DFT results

PdSe2(110) slab (space group Pa-3), 9.0 Å thick layer by PBEsol -> work function 4.9 eV; vs experiment: PdSe2 (puckered pentagonal layered, Pbca): work function = 4.88 eV (film, 20 layers, Kelvin probe force microscopy)
Au (space group Fm-3m), (111) surface, 7.1 Å film by PBE -> work function 5.1 eV; vs experiment: work function = 5.31 eV ((111) face)
C40 TaSi2(0001) slab (space group P6422), 13.1 Å thick layer by PBE -> work function 4.2 eV; vs experiment: TaSi2 (P6222): work function = 4.71 eV (298 K)
ZrSiTe(100) slab (space group P4/nmm), 20.4 Å thick layer by r2SCAN -> work function 4.3 eV
NbS2, neutral Nb monovacancy in a sheet, 36-atom host supercell by r2SCAN -> work function 6.2 eV
gamma′-AlNi3(111) slab, 4.1 Å thick layer by PBEsol -> work function 5.0 eV
D022 NbAl3 (space group I4/mmm), (100) surface, 3.8 Å film by PBE -> work function 3.8 eV
InSbSeTe2 (space group R3m), free-standing 2D crystal, 3L by PBEsol (remark: doubtful) -> work function 4.4 eV
WTa(010) slab (space group Cmmm), 11.5 Å thick layer by WC -> work function 4.9 eV
Cu3Ni2(001) slab (space group Immm), 6.3 Å thick layer by PBE -> work function 4.5 eV
TaN, (11-20) film, about 7 Å thick, with Nb for the outermost Ta by PBE -> work function 4.0 eV
HfSi2, (110)-oriented slab, ≈11 Å thick, Hf → Ti substitution at the outermost Hf sites by PBEsol -> work function 3.4 eV
hexagonal close-packed Re(11-20) slab, 8.3 Å thick layer by r2SCAN+SOC -> work function 4.6 eV; vs experiment: work function = 5.08 eV (single crystal, (11-20) face, clean surface, field emission)
TiHfGeSi3, (100)-oriented slab, film thickness ~9 Å, plane indexed on the ordered lattice, Sn replacing the outermost Ge atoms by PBE -> work function 4.1 eV
IrCoGeSi (space group P21), (100) surface, 18.8 Å film by revPBE -> work function 4.5 eV
ZnNa6Ge2(010) slab (space group C2/m), 5.2 Å thick layer by vdW-DF (remark: doubtful) -> work function 1.7 eV